## ScTe (P63/mmc), -1.5% uniaxial strain along [11-20]
PET-OMAD-S (machine-learned potential) results
mean atomic volume: 24.2 Å^3/atom
lab value: unstrained ScTe (P63/mmc): volume 24.71 Å³/atom (293 K, diffraction)

## AlCaLaO4 (I4mm, No. 107), (110) plane strained biaxially by +2%
MACE-MPA-0 (machine-learned potential) results
mean atomic volume: 12.6 Å^3/atom

## CGe2Pb2Sn (I-4m2, No. 119)
r²SCAN results
mean atomic volume: 26.3 Å^3/atom

## elemental silicon-I
BLYP results
mean atomic volume: 21.8 Å^3/atom
lab value: volume 20.02 Å³/atom (300 K, diffraction)

## Mg2Hg4Se3Te3 (P3m1)
RPBE+D3 results
mean atomic volume: 32.0 Å^3/atom

## Li2NbO6Ta (R3, No. 146), ordered R3 structure with 70% unlike-atom pairs
LDA results
mean atomic volume: 10.2 Å^3/atom

## AlGa2N6Sc3 (Cm, No. 8), 12 GPa
GGA-PBE results
mean atomic volume: 11.7 Å^3/atom

## Ba3Hf2O9Zr (P4/mmm, No. 123), (001) plane strained biaxially by +1%
r²SCAN results
mean atomic volume: 14.8 Å^3/atom

## simple cubic elemental antimony
r²SCAN results
mean atomic volume: 29.6 Å^3/atom
lab value: volume 31.55 Å³/atom (diffraction)

## HgMgNaNd (F-43m, No. 216), uniaxial [001] strain of +1%
GGA-PBEsol results
remark: not the ground state
mean atomic volume: 26.1 Å^3/atom

## Cu2Si4TaY (P4mm, No. 99), (110) plane strained biaxially by +0.8%
GGA-PBE results
mean atomic volume: 16.2 Å^3/atom

## In3GaSbP3 (R3m), -1% biaxial strain in the (0001) plane
r²SCAN results
mean atomic volume: 26.1 Å^3/atom